Calculated properties

When Y2Co2RhPb (space group C2/m) is calculated with LDA (VWN), the N(E) within ~0.2 eV of E_F is 1.051 states/eV per atom, the degree of spin polarisation around E_F is -23.81 % and the maximum local spin moment is 0.250 μ_B.
We ran hybrid DFT (HSE06) on In4BiP3 (space group P-43m) (remark: doubtful: it includes the strain energy of another functional's geometry) and found that its enthalpy of formation is -0.19 eV atom⁻¹.
We ran revPBE0 on Cd3Zn3S5Te (space group P3m1) and found that its calculated lowest direct band-gap energy E_dir is 1.243 eV.
When Li2HgGeS2Se2 (space group C2) is calculated with DFT (PBEsol) (remark: without LO-TO splitting), the ω_max(Γ) is 398 cm⁻¹.
We ran r2SCAN+D3(BJ)+SOC on RbTaSCl4 (space group C2) and found that its electron effective mass m* is 1.69 mₑ.
We ran r2SCAN+SOC on Sc3Ir3Rh3Al2Ga (space group Imm2) and found that its calculated bandgap energy is 0.00 eV.
We ran DFT (r2SCAN) on ordered K0.25Na0.25Li0.5BeSb0.75P0.25 (space group Cm) and found that its Voigt–Reuss–Hill shear modulus is 26.85 GPa, its polycrystalline Young's modulus (Hill) is 65.71 GPa, its highest phonon frequency at q = 0 for the cell used in the calculation is 583.3 cm⁻¹, its Hill-averaged Poisson ratio is 0.224, its aggregate compressional wave velocity V_P is 4.643 km s⁻¹ and its v_t (polycrystal) is 2.770 km s⁻¹.
When half-Heusler TiIrAs (at 2 GPa) is calculated with DFT (r2SCAN), the lowest Γ-point phonon frequency excluding acoustic modes (imaginary reported as negative) is 205.0 cm⁻¹.
When GaAl2N3 (space group Imm2) is calculated with hybrid DFT (HSE06), the calculated lowest direct band-gap energy E_dir is 4.606 eV. Experiment gives GaAl2N3 (alloy, P63mc) a band gap of 4.87 eV (film, optical transmittance and reflectance).
We ran DFT (r2SCAN) on MgMoRu2 (space group P4/mmm) and found that its enthalpy of formation is -0.07 eV atom⁻¹.
When HfCuCd (space group P4/nmm) is calculated with DFT (PBEsol), the lowest Γ-point phonon frequency excluding acoustic modes (imaginary reported as negative) is 58.57 cm⁻¹.
We ran DFT (PBEsol) on SrHfO3 (space group R-3c) and found that its mean atomic volume is 13.5 Å^3/atom.